Calculated properties

[DFT-PBEsol] LaNiAl [#12]: lowest optical phonon frequency at Γ (imaginary shown as negative) = 79.99 cm⁻¹
[PBEsol+DMFT] Fe3PdNi12 [#123]: highest long-lived on-site d-electron moment in the paramagnetic (PM) phase = 2.533 μ_B, instantaneous d-shell moment (maximum over sites) = 2.753 μ_B
[DFT-HSE06] Hf3ZrBi2P2 [#156]: calculated energy band gap = 0.00 eV
[DFT-r2SCAN] Zr4Mg [#12]: calculated energy band gap = 0.00 eV
[DFT-r2SCAN] VP4 [C2/c], +1% biaxial strain in the (100) plane: near-Fermi-level density of states (DOS, window half-width ≈ 0.2 eV) = 0.469 states/eV per atom, strain energy Es = 2.307 meV/atom, mean biaxial stress (tension positive) = 2.327 GPa
[GW (G₀W₀@r²SCAN)] Ag2SiS3 [#14], uniaxial strain ∥ [010]: +3%, transverse dimensions constant: calculated energy band gap = 2.48 eV
[DFT (LDA)] ScTaP2 [#123]: near-Fermi-level density of states (DOS, window half-width ≈ 0.2 eV) = 0.497 states/eV per atom, average electron speed at the Fermi level = 6.680 10⁵ m/s
[optB88-vdW] RuF2Br2 [#65] (remark: not the ground state): G_VRH = 18.12 GPa, modulus of elasticity (Hill average) = 44.17 GPa, largest single-site spin moment (m_max) = 1.384 μ_B, Poisson's ratio (Hill) = 0.219
[PET-OMat-S (machine-learned potential)] Rh8Ge [#139]: lowest optical phonon frequency at Γ (imaginary shown as negative) = 108.9 cm⁻¹
[DFT-HSE06] In2Mg2O5 [#164]: calculated smallest direct gap = 3.576 eV
[TASK] ordered Mg0.5Zn0.5Se [#160]: conduction-band effective mass = 0.21 m_e
[DFT-PBEsol] Cs2RuCl5Br [#107], +1.5% uniaxial strain parallel to [100]: volume per atom = 29.6 Å³/atom
[MACE-MPA-0 (machine-learned potential)] PbPr2Sc2O7 [#139]: lowest optical phonon frequency at Γ (imaginary shown as negative) = -116.7 cm⁻¹
[DFT-PBEsol] BaYSe2H [#123]: volume per atom = 25.7 Å³/atom
[DFT-r2SCAN] V3PdCu [#107], +3% equibiaxial strain in (001): near-Fermi-level density of states (DOS, window half-width ≈ 0.2 eV) = 0.803 states/eV per atom, strain energy Es = 17.14 meV/atom, mean biaxial stress (tension positive) = 6.990 GPa
[rVV10] La2SnI2 [#166]: volume per atom = 40.4 Å³/atom
[PET-OMAD-S (machine-learned potential)] MoIr [#62], uniaxial strain ∥ [001]: -3%, transverse dimensions constant: strain energy Es = 22.10 meV/atom, σ_uniaxial (tensile > 0) = -17.08 GPa
[DFT-HSE06] SnGe2C3Si2 [#1], -2.4% equibiaxial strain in (001): longest center-to-vertex distance in the Si coordination polyhedron = 1.949 angstrom, relative change in the (001) interplanar spacing = 1.829 %
[mTASK] SnSiTe3 [P-31m], +0.75% biaxial strain in the (0001) plane: near-Fermi-level density of states (DOS, window half-width ≈ 0.2 eV) = 0.357 states/eV per atom
[DFT-HSE06] Sr2NbN3 [#15], -1% equibiaxial strain in (001): unit-cell edge length a = 5.953 angstrom, b-axis lattice constant = 11.12 angstrom, c-axis length = 12.64 angstrom, D_calc = 4.931 g/cm3, average nearest-neighbor distance = 2.132 angstrom, smallest first-neighbour distance of strontium = 2.578 angstrom; vs experiment: Sr2NbN3 (C2/c): a = 5.986, b = 11.227, c = 12.546 Å (cell quoted from ICSD 51028, on the paper's own axes)
[WC] GeSiC [#46]: near-Fermi-level density of states (DOS, window half-width ≈ 0.2 eV) = 0.386 states/eV per atom
[DFT (LDA)] Cs2PtTeO6 [#164]: ΔEf = -1.49 eV/atom
[PET-OMat-S (machine-learned potential)] MgNiPt3S5O3 [#8]: K0 = 62 GPa
[DFT-r2SCAN] Sr5CaCd4 [P4/mmm], +2% biaxial strain in the (001) plane: relative change in the (001) interplanar spacing = -1.653 %